Simulation summary

We ran PET-OMAD-S (machine-learned potential) on the (010) surface of BaIn2Ga (Amm2) (5.0 Å film) and found that its surface energy γ is 0.4 J/m^2. When the As_Sb defect in orthorhombic Sc4SbTe3 (Cmmm, no. 65) (1-in-4 replacement) is calculated with r²SCAN, the density of electronic states g(E) within roughly 0.4 eV on either side of the Fermi level is 0.639 states/eV per atom. When the scheelite-type europium(II) molybdate (001) surface (t_film = 11.5 Å) is calculated with PET-OMat-S (machine-learned potential), the surface energy γ is 0.4 J/m^2. We ran HSE on monoclinic TiCoSi (C2/m, no. 12) and found that its calculated band gap is 0.0 eV. When a neutral H interstitial in Ti4Co7Ge6 (Im-3m) (34-atom cell) is calculated with GGA-PBEsol (remark: doubtful: the average over energy may be far from the value at the Fermi level itself, and can even change the other way), the density of electronic states g(E) within roughly 0.4 eV on either side of the Fermi level is 0.792 states/eV per atom. When the monoclinic Y6Sb5Se (010) surface (C2/m, no. 12) (t_film = 19.2 Å) is calculated with r²SCAN, the surface energy γ is 1.2 J/m^2. When the tetragonal Hf2WSi2 (100) surface (P4/mbm, no. 127) (t_film = 16.5 Å) is calculated with r2SCAN+SOC, the vacuum work function is 4.1 eV. We ran HSE on the trigonal RbMgRhCl6 (11-20) surface (P312, no. 149) (t_film = 6.2 Å) and found that its avg. NN distance rNN is 2.385 angstrom, its film thickness measured between the outermost atomic centers is 6.278 angstrom and its minimum atomic pair distance r_min is 2.227 angstrom. We ran HSE on the P_O defect in cubic NbO (niobium(II) oxide) (Pm-3m, no. 221) (16.7% P doping) and found that its density of electronic states g(E) within roughly 0.4 eV on either side of the Fermi level is 0.247 states/eV per atom. We ran SG4 on the monoclinic La5Pt2 (001) surface (C2/c, no. 15) (t_film = 7.2 Å) and found that its vacuum work function is 2.8 eV. We ran HSE on a (010) slab of monoclinic ZrO2 (zirconium(IV) oxide) (C2/m, no. 12) (t_film = 11.8 Å) and found that its calculated band gap is 5.4 eV. When bulk ZrO2 (P21/c) is measured, the band gap is 5.5 eV. When the Fe_Cd defect in NaCl-type cadmium(II) selenide (1-in-16 replacement) is calculated with r²SCAN, the density of electronic states g(E) within roughly 0.4 eV on either side of the Fermi level is 0.184 states/eV per atom, the spin polarisation in the vicinity of the Fermi level is -74.40 %, the net μ_spin per cell is 4.679 μ_B and the maximum local spin moment is 3.703 μ_B.